| formula | space group | case | measured | theory | remark | result |
|---|---|---|---|---|---|---|
| half-Heusler LuNiSb | F-43m | - | - | GGA-PBEsol | - | compression modulus 109 GPa |
| GeSb2S4 | - | sheet, -1% biaxial strain in its plane | - | r²SCAN | doubtful | CBM depth below vacuum 4.58 eV |
| copper(I) sulfide | Pn-3m | - | Cu2S (P43212): volume 15.02 Å³/atom (diffraction) | MACE-MPA-0 (machine-learned potential) | - | volume per atom 20.4 Å³/atom |
| manganese cobalt germanide (Mn3Co3Ge2) | Amm2 | - | - | vdW-DF-cx | doubtful: it includes the strain energy of another functional's geometry | E_f -0.06 eV/atom |
| wurtzite BeTe | P63mc | -3.6% biaxial strain in the (0001) plane, other dimensions held | unstrained BeTe (zinc blende, F-43m): smallest direct gap 4.1 eV (300 K, optical reflection) | HSE06@PBE | - | calculated lowest direct band-gap energy E_dir 3.740 eV |
| ordered Ge0.375Si0.625 | R3m | - | - | r²SCAN | - | volume per atom 21.0 Å³/atom |
| MoTaTe4 | P-6m2 | +1% biaxial strain in the (0001) plane | - | rev-vdW-DF2 | - | density of states within about 0.2 eV of the Fermi energy 0.542 states/eV per atom; strain energy per atom 2.032 meV per atom; mean in-plane stress (negative in compression) 1.339 GPa |
| InAlPAs | R3m | - | - | GGA-PBEsol | - | ρ_calc 4.271 g/cm^3; mean nearest-neighbour (NN) spacing 2.472 Å; a-axis lattice constant 4.074 Å; c-axis length 20.10 Å; avg. NN distance at the Al site (4 neighbors) 2.447 Å |
| double perovskite Ba2ScNbO6 | - | biaxially strained by +1.6% in the (001) plane | - | LDA | - | calculated lowest direct band-gap energy E_dir 2.656 eV |
| Ga3PAs2 | P3m1 | - | - | PBE+D3(BJ) | - | E_f -0.32 eV/atom |
| CaCuOS | Pmmm | pressurized to 3 GPa | - | GGA-PBE | doubtful | density of states within about 0.2 eV of the Fermi energy 0.243 states/eV per atom |
| ZrTi2Si2Ge | Cmmm | uniaxial strain ε = -0.75% along [100] | - | rev-vdW-DF2 | - | volume per atom 16.4 Å³/atom |